Computed values

Crystal; Space group; Case; Theory; Volume [Å³ per atom]; experiment
tetragonal holmium polonide (HoPo); I4/mmm; +3% biaxial strain in the (001) plane; PBEsol; 33.9; unstrained HoPo (Fm-3m): volume = 29.79 Å³/atom (diffraction)
Mo2VSnSe8; P3m1; -; rev-vdW-DF2; 21.8; -